Simulation summary

compound, space group, functional, result, measured
HfThO4, "C2/c, No. 15", r2SCAN, calculated Kane energy at the minimum direct band gap 0.02 eV, -
NdNaS2, "R-3m, No. 166", r2SCAN, "largest principal value of the r2SCAN BTE lattice thermal conductivity tensor at 300 K 4.15 W m-1 K-1; Λ at κ_cum/κ_L = 0.5 (r2SCAN phonon BTE, 300 K) 19.3 nm; κ_L (avg., isotopically pure, 300 K, r2SCAN-BTE) 3.41 W m-1 K-1; r2SCAN BTE 4ph share of heat-carrying phonon scattering at T = 300 K 11 %", -
Ba4Ti3GeO12, R3m, r2SCAN, elastic shear modulus 70 GPa; Young's modulus 178 GPa, -
K5ThP3, C2/m, r2SCAN+rVV10, formation energy from the elements -0.66 eV atom⁻¹, -
IrTeI, "Pmmn, No. 59", r2SCAN+rVV10, atomic volume 28.6 Å³ per atom, -
InNaSe2, "R-3m, No. 166", r2SCAN+rVV10, pressure coefficient of the mean refractive index 1.75 10⁻³ per GPa; stress-optical constant C_max 12.05 per TPa; highest AO figure of merit for longitudinal acoustic waves 12.64 10⁻¹⁵ s³/kg; maximum n⁷p²/(ρv) for Brillouin scattering 180 10⁻⁹ m² s/kg, -
ZnK2OS, "Fmmm, No. 69", r2SCAN, formation energy from the elements -1.28 eV atom⁻¹, -
K2NbO4H, "P1, No. 1", r2SCAN, ρ_calc 3.65 g/cm^3; decomposition energy ΔE_d (compound minus competing phases) 6 meV/atom; cohesive energy 5.00 eV atom⁻¹, -
NbSr2N3, "Cmc21, No. 36", PBE, net magnetization 0.00 Bohr magnetons per atom, -
AlAg2BS4, "I-4, No. 82", r2SCAN, atomic volume 18.6 Å³ per atom, -
LuRu2Ge2, I4/mmm, r2SCAN, net magnetization 0.00 Bohr magnetons per atom, -
NaPd3H2, Cmmm, r2SCAN, formation energy from the elements -0.19 eV atom⁻¹, -
La2CdSnO6, P21/c, r2SCAN, elastic shear modulus 54 GPa; Young's modulus 146 GPa, -
PdIrLu2, "Pmc21, No. 26", r2SCAN, ρ_calc 13.30 g/cm^3; decomposition energy ΔE_d (compound minus competing phases) 87 meV/atom; cohesive energy 5.91 eV atom⁻¹; N(E_F) 0.44 per eV per atom, -
PdLiKSb2, "Cmcm, No. 63", r2SCAN+rVV10, atomic volume 25.7 Å³ per atom, -
tetragonal PbO, -, HSE06+D3, atomic volume 19.1 Å³ per atom, "volume 19.63 Å³/atom (78 K, diffraction)"